Computed values

Task: estimate the DFT-r2SCAN result for MgSnF4 in Cmc21.
Answer: C11 110 GPa, C12 21.6 GPa, C13 26.6 GPa, C22 93.0 GPa, C23 23.4 GPa and C33 59.2 GPa

Q: What does r2SCAN+rVV10 give for orthorhombic USe2Cl in Cmcm?
A: The calculated E<sub>g</sub> is 0.0 eV.

Q: What does DFT-r2SCAN give for Y<sub>2</sub>Ag<sub>6</sub>Al in P-3m1, trigonal?
A: The spectral reflectance R(λ) at 450 nm is 59 %, the spectral reflectance R(λ) at 550 nm is 77 %, the spectral reflectance R(λ) at 633 nm is 79 % and the spectral reflectance R(λ) at 650 nm is 79 %.

Q: What does DFT-r2SCAN give for ZrNiSi2 in Cmcm?
A: The absorptive part of the interband relative permittivity at 0.5 eV is 58, the absorptive part of the interband relative permittivity at 0.75 eV is 41, the absorptive part of the interband relative permittivity at 1 eV is 40, the absorptive part of the interband relative permittivity at 1.25 eV is 36, the absorptive part of the interband relative permittivity at 1.5 eV is 30 and the absorptive part of the interband relative permittivity at 2 eV is 22.

Q: What does DFT-r2SCAN give for V2WSi2 in P4/mbm?
A: The average Bader charge of V is 0.93 e, the average Bader charge of W is -0.10 e and the average Bader charge of Si is -0.88 e.

Q: What does DFT-r2SCAN give for MnNi<sub>2</sub>Zn<sub>2</sub> in C2/m, monoclinic?
A: The C46 is -9.5 GPa.

Q: What does DFT-r2SCAN give for La<sub>8</sub>Mg<sub>2</sub>Ag in C2/m, monoclinic?
A: The spectral reflectance R(λ) at 450 nm is 63 %, the spectral reflectance R(λ) at 550 nm is 69 %, the spectral reflectance R(λ) at 633 nm is 69 % and the spectral reflectance R(λ) at 650 nm is 69 %.

Task: estimate the DFT-r2SCAN result for fluorite CeO<sub>2</sub>.
Answer: C11 364 GPa, C12 106 GPa and C44 55.2 GPa
As measured, it has a C11 of 403 GPa (Brillouin scattering), a C12 of 105 GPa (Brillouin scattering) and a C44 of 60 GPa (Brillouin scattering).